Calculated properties

Crystal & Symmetry & Case & Method & Remark & Mean atomic volume [Å³ per atom] & measured \\
\hline
MgGeP2 & I-42d & +2% biaxial strain in the (100) plane & GGA-PBEsol & - & 22.3 & - \\
BiSb3O8 & No. 5 & - & r²SCAN & - & 13.0 & - \\
Fe3Si & No. 225 & ε_[110] = -3.6%, uniaxial & HSE06 & - & 12.1 & unstrained Fe3Si (Fm-3m): volume = 11.24 Å³/atom (diffraction) \\
Al5GaP6 & No. 115 & - & GFN1-xTB (tight binding) & - & 21.6 & - \\
V2Nb2GeSi & No. 99 & - & LDA & - & 14.5 & - \\
ordered Mg0.75Zn0.25O & No. 156 & - & r²SCAN & - & 11.8 & - \\
Ta3VCN3 & No. 156 & - & GGA-PBEsol & - & 10.3 & - \\
SnAg2Ba & No. 166 & - & SevenNet-0 (machine-learned potential) & - & 29.1 & - \\
Ag2CdSnSTe3 & Cm & - & LDA & - & 29.7 & - \\
Be2PN3 & Cmc21 & -0.75% uniaxial strain along [001] & GGA-PBEsol & - & 7.8 & - \\
MoAs & No. 187 & - & SevenNet-0 (machine-learned potential) & - & 16.4 & - \\
Hf3SiO8 & No. 121 & - & HSE06 & - & 10.5 & - \\
Ru10TiTa & No. 44 & - & HSE12s & - & 13.7 & - \\
Mn2MgSe2Te & No. 44 & - & HSE06 & not the ground state & 28.5 & - \\
beta-Li3N & - & - & PET-OMat-S+D3(BJ) (machine-learned potential) & - & 7.9 & Li3N (P6/mmm): volume = 11.36 Å³/atom (diffraction) \\
MgHgTe2 & Pmn21 & at 1 GPa & GGA-PBEsol & - & 33.1 & - \\
MoNbN & No. 157 & - & optB88-vdW & - & 13.0 & - \\
MgZn2Se2Te & Cm & - & r²SCAN & - & 25.9 & - \\
AlAgO2 & No. 156 & - & HSE03 & - & 10.7 & AlAgO2 (P63/mmc): volume = 11.09 Å³/atom (diffraction) \\
InLuF4 & No. 15 & - & r²SCAN & - & 17.8 & - \\
NaCl-type MgSe & - & - & r²SCAN & - & 20.4 & - \\
BaSr2CaTe4 & Cmmm & - & SCAN & - & 37.8 & - \\
ordered BaSe0.75Te0.25 & No. 139 & ε_[110] = -0.5%, uniaxial & GGA-PBEsol & - & 36.8 & - \\
Al2GaBSb4 & No. 160 & - & HSE12 & - & 26.2 & - \\